Calculated properties

Calculations on monoclinic Sb4 Zn1 (space group P21/c) with PBE yield an atomic volume of 31.1 Å^3/atom.

Calculations on rhombohedral Mo1 W6 (space group R-3) with r2SCAN yield a computed band gap of 0.00 eV.

Calculations on monoclinic Na1 S2 V1 (space group C2/m) (+1.5% equibiaxial strain in (001)) with PBEsol yield a lattice constant a of 6.067 Å, a lattice parameter b of 3.480 Å, a lattice parameter c of 6.873 Å, a mass per unit volume of 3.306 g/cc, an average distance from each atom to its closest neighbor of 2.513 Å and a shortest bond length from S to its first coordination sphere of 2.419 Å.

Calculations on trigonal Co1 O2 Zn1 (space group P3m1) (-3% equibiaxial strain in (0001)) with LDA (remark: not the ground state) yield a magnetic moment of 0.66 μ_B/atom.

Calculations on cubic perovskite CaTiO3 with PBEsol (remark: without LO-TO splitting) yield a highest Γ-point phonon frequency of 590 1/cm.

With PET-MAD-S 1.6 (machine-learned potential), we obtain for As (space group Pm-3m) an incompressibility of 73 GPa. Experimentally, As (R-3m) has a bulk modulus of 41.2 GPa (single crystal, single-crystal X-ray diffraction in helium at room temperature).

With PBE, we obtain for orthorhombic Co1 Fe3 Ni2 (space group Pmmm) an atomic volume of 11.3 Å^3/atom.

Calculations on ScLaBiAlO6 (space group R3) with SevenNet-l3i5 (machine-learned potential) yield an incompressibility of 137 GPa.

Calculations on double perovskite Sr2MgMoO6 (space group I4/m) (uniaxial strain ∥ [100]: -1.2%) with PBEsol yield a computed Eg^dir of 2.299 eV. Experiment gives unstrained Sr2MgMoO6 (I4/m) a band gap of 2.7 eV (powder, diffuse reflectance).

With PBE, we obtain for PtFeCo (space group I4mm) a magnetic moment of 1.63 μ_B/atom.

Calculations on TiMoCN (space group Cm) (-2.4% biaxial strain in the (001) plane) with SevenNet-0 (machine-learned potential) yield an atomic volume of 10.7 Å^3/atom.

Calculations on orthorhombic Ge1 Ir1 Pt1 Si1 (space group Pmn21) with PBEsol yield a lattice constant a of 3.599 Å, a lattice parameter b of 5.501 Å, a lattice parameter c of 6.095 Å, a mass per unit volume of 13.43 g/cc, an average distance from each atom to its closest neighbor of 2.437 Å and a shortest bond length from Pt to its first coordination sphere of 2.452 Å.

Calculations on calcite-type FeCO3 (+0.8% equibiaxial strain in (0001)) with SevenNet-l3i5 (machine-learned potential) yield an atomic volume of 10.3 Å^3/atom. In the lab, unstrained FeCO3 (R-3c) shows a volume of 9.77 Å³/atom (diffraction).

With PBE, we obtain for monoclinic Ge1 Ni1 Pt1 Si1 (space group Pm) a heat of formation of -0.49 eV per atom.

Calculations on monoclinic S8 Sn1 Ti1 Zr2 (space group C2/m) (+0.8% equibiaxial strain in (100)) with LDA yield an E_strain of 0.599 meV/atom and a half-trace of the in-plane stress tensor (compression negative) of 0.563 GPa.

With r2SCAN+D3(BJ), we obtain for GaAlP2 (space group P-4m2) an atomic volume of 20.3 Å^3/atom.

Calculations on monoclinic ordered Si0.5Ge0.5 (space group Pm) with GFN1-xTB (tight binding) (remark: without LO-TO splitting) yield a highest Γ-point phonon frequency of 432 1/cm. In experiments on Si0.5Ge0.5 (diamond-type random alloy, Fd-3m), the highest zone-centre phonon is 490 cm⁻¹ (film, 300 K, Raman scattering).

With PBE, we obtain for hexagonal Al1 C4 Hf6 Si1 (space group P-6m2) (at the lattice parameters of W6AlSiC4) a computed band gap of 0.00 eV.

With MACE-MPA-0+D3(BJ) (machine-learned potential), we obtain for tetragonal As1 Mn1 Na1 (space group P4/nmm) (-2.4% equibiaxial strain in (110)) (remark: doubtful: it relaxed to a cell whose proportions differ from the given one's by over 8%) an atomic volume of 17.0 Å^3/atom. Experimentally, unstrained As1 Mn1 Na1 (P4/nmm) has a volume of 20.87 Å³/atom (diffraction).

With r2SCAN, we obtain for hexagonal Ag1 Sn3 Zr5 (space group P63/mcm) a density of states N(E) averaged over approximately EF ± 0.4 eV of 0.685 states/eV per atom.

Calculations on trigonal La1 Lu2 O6 Y1 (space group P-3m1) with HSE06@PBE yield a computed band gap of 4.90 eV.

With SevenNet-0 (machine-learned potential), we obtain for rhombohedral C2 Cr1 Mo1 (space group R-3m) a lowest optical phonon frequency at Γ (imaginary shown as negative) of -90.42 1/cm.

With MACE-MPA-0 (machine-learned potential), we obtain for monoclinic Cd3 S2 Te1 (space group C2/m) (+1.5% shear, axes [010] and [100]) an E_strain of 0.139 meV/atom and a shearing stress of 0.273 GPa.

With LDA, we obtain for MoReS2Se2 (space group P-6m2) (+1% biaxial strain in the (0001) plane) a density of states N(E) averaged over approximately EF ± 0.2 eV of 0.550 states/eV per atom.

Calculations on rhombohedral Fe5 Mn2 (space group R-3m) (uniaxial strain ∥ [0001]: +4.5%) with LDA (remark: doubtful) yield a density of states N(E) averaged over approximately EF ± 0.2 eV of 1.806 states/eV per atom.

Calculations on trigonal C2 Si1 Ta1 (space group P3m1) with PET-MAD-S 1.6 (machine-learned potential) yield an isotropic shear modulus μ (Hill approximation) of 110.5 GPa, an E_VRH of 281.7 GPa, a second-order elastic constant C11 of 366.5 GPa, a second-order elastic constant C12 of 92.43 GPa, a second-order elastic constant C13 of 137.8 GPa and a second-order elastic constant C33 of 421.4 GPa.

Calculations on orthorhombic Nb1 O8 Ti2 V1 (space group Pmmm) (-1.5% equibiaxial strain in (001)) with PBE yield a magnetic moment of 0.14 μ_B/atom.

Calculations on monoclinic ordered Hf0.5Zr0.5S2 (space group P2/m) (-2% equibiaxial strain in (100)) with PBEsol yield a hole effective mass mh* harmonically averaged over directions of 0.596 m0.

With PBEsol+D3(BJ), we obtain for tetragonal Bi2 O2 Se1 (space group I4/mmm) (uniaxial strain ∥ [001]: -2.4%) a lowest optical phonon frequency at Γ (imaginary shown as negative) of 76.87 1/cm.

With LDA, we obtain for orthorhombic As1 B1 In2 P2 (space group Imm2) an isotropic shear modulus μ (Hill approximation) of 47.06 GPa, an E_VRH of 119.3 GPa, a νH of 0.267, a Vickers hardness (empirical model) of 7.106 GPa and a polycrystalline longitudinal sound velocity of 5.369 km s⁻¹.

Calculations on trigonal ordered W0.5Mo0.5Se2 (space group P-3m1) (+0.5% equibiaxial strain in (0001)) with PBE yield a computed Eg^dir of 1.271 eV. In experiments on unstrained W0.5Mo0.5Se2 (alloy, P63/mmc), the smallest direct gap is 1.56 eV (optical absorption at room temperature).

Calculations on hcp Au (space group P63/mmc) (-0.8% equibiaxial strain in (11-20)) with EAM (force field) yield an E_strain of 0.920 meV/atom and a half-trace of the in-plane stress tensor (compression negative) of -1.007 GPa.